DFT results

C15 ScNi₂
functional: PBE
remark: doubtful: the average over energy may be far from the value at the Fermi level itself, and can even change the other way
density of states within about 0.4 eV of the Fermi level: 0.795 states/eV per atom

CrI3, sheet
functional: WC
net moment: 0.75 μB/atom

Li₆CoCl₈ (space group I4/mmm), Mg incorporated on the Li sublattice, substituted fraction x = 1/12
functional: PBEsol
remark: doubtful
substitution energy: -0.39 eV

Ga₄TeSSe₂ (space group P3m1), Sb incorporated on the S sublattice, substituted fraction x = 1/4
functional: LDA
remark: doubtful: it includes the strain energy of another functional's geometry
substitution energy: 1.68 eV

carbon (space group R3̄m)
functional: rev-vdW-DF2
volume: 9.0 Å³/atom
expt.: C (Fd-3m): volume 5.67 Å³/atom (293 K, diffraction)

GaAlO3 (space group P-1), In substituting for Al, 1 in 6
functional: PBE0@PBE
calculated widest gap near the Fermi level: 5.427 eV
calculated gap between filled and empty levels: 5.427 eV
expt.: GaAlO3 (alloy, R-3c): band gap 6.45 eV (film, XPS energy-loss onset)

scandium orthoaluminate (space group R32), F incorporated on the O sublattice (next to 2 Al and 2 Sc), substituted fraction x = 1/24
functional: PBE
lattice constant a: 5.123 Å
lattice constant c: 13.70 Å
mean distance from the doped site to its 4 nearest neighbours: 2.159 Å
change in volume per atom: 0.679 %

InGaSeTe (space group Cm)
functional: HSE06@PBE
calculated smallest direct gap: 0.661 eV

(0 0 1) ordered Sn₀.₂₅Si₀.₇₅ surface (space group Cmcm), slab thickness 4.0 Å, H-passivated
functional: LDA
ionization energy: 5.17 eV

HfMoN₂ (space group P6̄m2)
functional: optB88-vdW
density of states within about 0.4 eV of the Fermi level: 0.296 states/eV per atom

La₂FeAlO₆ (space group R3̄)
functional: r²SCAN
remark: not the ground state; doubtful: it includes the strain energy of another functional's geometry
energy of formation: -3.17 eV/atom

herzenbergite (stannous sulfide), sheet, 2-layer slab
functional: LDA
electron affinity: 3.74 eV
expt.: SnS (Pnma): electron affinity 3.65 eV (single crystal, 300 K, XPS and IPES)